DFT results

crystal  space group  system  method  remark  result  experiment
tetragonal SrPdAl$_3$  I4mm, no. 107  -  r2SCAN meta-GGA  -  average DOS within approximately ±0.2 eV of the Fermi level 0.416 states/eV per atom  -
tetragonal LaPtGe$_3$  I4mm, no. 107  [001] axis strained uniaxially by +3%  r2SCAN+SOC  -  average DOS within approximately ±0.2 eV of the Fermi level 0.248 states/eV per atom; energy difference ΔE with respect to the unstrained lattice 6.262 meV per atom; σ (uniaxial, tension positive) 3.315 GPa  -
rhombohedral Zr$_2$W$_2$C$_3$  R$\bar{3}$m, no. 166  -  vdW-DF-cx  -  average DOS within approximately ±0.2 eV of the Fermi level 0.370 states/eV per atom  -
orthorhombic Ta$_5$Nb  Cmmm, no. 65  -  r2SCAN meta-GGA  -  average DOS within approximately ±0.2 eV of the Fermi level 1.301 states/eV per atom  -
tetragonal TiNbWAl  P4mm, no. 99  external pressure of 7.5 GPa  HISS+SOC  -  average DOS within approximately ±0.2 eV of the Fermi level 0.286 states/eV per atom; average electron speed at the Fermi level 3.981 10⁵ m/s  -
trigonal ZrMoSe$_3$Te  P3m1, no. 156  external pressure of 4 GPa  MS-B86bl  -  average DOS within approximately ±0.2 eV of the Fermi level 0.442 states/eV per atom  -
ZrVNbN3  P3m1  on the lattice of ZrTiNbN3  HSE12s  doubtful: the cell isn't fully relaxed  average DOS within approximately ±0.2 eV of the Fermi level 0.365 states/eV per atom  -
monoclinic Ta$_2$TiN$_3$  Cm, no. 8  -  r2SCAN+SOC  -  average DOS within approximately ±0.2 eV of the Fermi level 0.544 states/eV per atom  -
ZrNbSe4  I-4m2  -1.5% uniaxial strain along [001]  HSE06 hybrid DFT  -  average DOS within approximately ±0.2 eV of the Fermi level 0.316 states/eV per atom  -
hexagonal zirconium mononitride (ZrN)  P$\bar{6}$2m, no. 189  lattice fixed to that of ZrO  r2SCAN meta-GGA  -  average DOS within approximately ±0.2 eV of the Fermi level 0.482 states/eV per atom; unscreened plasma energy averaged over polarisation directions 3.114 eV; ħω_p,ab 2.310 eV; Drude ħω_p (c-axis component) 4.291 eV; ρ$_{0λ}$ averaged over transport directions 17.69 10⁻¹⁶ Ω m²; ab-plane ρ × λ 28.24 10⁻¹⁶ Ω m²  ZrN (Fm-3m): plasma energy = 7.66 eV (film, 295 K, Drude-Lorentz fit to published optical spectra), plasma energy = 7.35 eV (film, 295 K, Drude-Lorentz fit to published optical spectra), plasma energy = 8.08 eV (film, Drude-Lorentz fit to a published dielectric function)
tetragonal TiHfSb  I4/mmm, no. 139  lattice fixed to that of TiTaSb  rev-vdW-DF2  -  average DOS within approximately ±0.2 eV of the Fermi level 0.985 states/eV per atom  -
tetragonal VPd$_2$Pt  P4/mmm, no. 123  (100) plane strained biaxially by -0.8%  r2SCAN meta-GGA  -  average DOS within approximately ±0.2 eV of the Fermi level 0.856 states/eV per atom; average electron speed at the Fermi level 2.905 10⁵ m/s; spin polarisation near the Fermi level 67.95 %; maximum site-projected spin moment 1.700 μ_B; energy difference ΔE with respect to the unstrained lattice 1.781 meV per atom; half-trace of the in-plane stress tensor (compression negative) -2.390 GPa  -
monoclinic vanadium diphosphide (VP$_2$)  C2/m, no. 12  -  HSE06 hybrid DFT  -  average DOS within approximately ±0.2 eV of the Fermi level 0.057 states/eV per atom  -
Pt6MgAl  Fm-3m  -  GGA-PBEsol  -  average DOS within approximately ±0.2 eV of the Fermi level 0.692 states/eV per atom  -
IrPdCuAl  F-43m  +1% uniaxial strain along [110]  GGA-PBEsol  -  average DOS within approximately ±0.2 eV of the Fermi level 0.377 states/eV per atom; average electron speed at the Fermi level 5.407 10⁵ m/s; energy difference ΔE with respect to the unstrained lattice 0.864 meV per atom; σ (uniaxial, tension positive) 2.150 GPa  -
bismuth-I  -  under biaxial strain of +1.6% in the (11$\bar{2}$0) plane, other dimensions fixed  GGA-PBEsol  -  average DOS within approximately ±0.2 eV of the Fermi level 0.109 states/eV per atom; energy difference ΔE with respect to the unstrained lattice 4.565 meV per atom; half-trace of the in-plane stress tensor (compression negative) 1.270 GPa  -
Pd2NiSn  Fm-3m  on the lattice of Pd2AgSn  HSE06 hybrid DFT  -  average DOS within approximately ±0.2 eV of the Fermi level 0.555 states/eV per atom; spin polarisation near the Fermi level -42.09 %; maximum site-projected spin moment 0.996 μ_B  -
TaZrC  P3m1  on the lattice of HfZrC  DFT-LDA  -  average DOS within approximately ±0.2 eV of the Fermi level 1.137 states/eV per atom; average electron speed at the Fermi level 2.398 10⁵ m/s  -
hexagonal PtAu  P6$_3$/mmc, no. 194  -  DFT-LDA  -  average DOS within approximately ±0.2 eV of the Fermi level 0.581 states/eV per atom; average electron speed at the Fermi level 6.326 10⁵ m/s; energy per atom referenced to the CuPt-type structure 18.02 meV per atom  -
rutile-type ruthenium oxide  -  [100] axis strained uniaxially by +1.5%  GGA-PBEsol  -  average DOS within approximately ±0.2 eV of the Fermi level 0.588 states/eV per atom; unscreened plasma energy averaged over polarisation directions 3.641 eV; ρ$_{0λ}$ averaged over transport directions 11.65 10⁻¹⁶ Ω m²; energy difference ΔE with respect to the unstrained lattice 0.625 meV per atom; σ (uniaxial, tension positive) 1.339 GPa  unstrained RuO2 (P42/mnm): plasma energy = 5.22 eV (Drude term of Drude-Lorentz fit, bulk)
tetragonal Ti$_2$MoSi  P4$_2$/mmc, no. 131  -  HSE06 hybrid DFT  -  average DOS within approximately ±0.2 eV of the Fermi level 0.944 states/eV per atom  -
tetragonal Hf$_2$WPd  P4/mmm, no. 123  [110] axis strained uniaxially by +4.5%  r2SCAN meta-GGA  -  average DOS within approximately ±0.2 eV of the Fermi level 0.699 states/eV per atom; average electron speed at the Fermi level 4.243 10⁵ m/s; energy difference ΔE with respect to the unstrained lattice 20.08 meV per atom; σ (uniaxial, tension positive) 7.787 GPa  -
VMoS2Se2  P-6m2  -  HSE06 hybrid DFT  -  average DOS within approximately ±0.2 eV of the Fermi level 0.118 states/eV per atom; spin polarisation near the Fermi level 32.03 %; maximum site-projected spin moment 1.162 μ_B  -
Sb4GaNAs4  I-4  -  r2SCAN+rVV10  -  average DOS within approximately ±0.2 eV of the Fermi level 0.100 states/eV per atom  -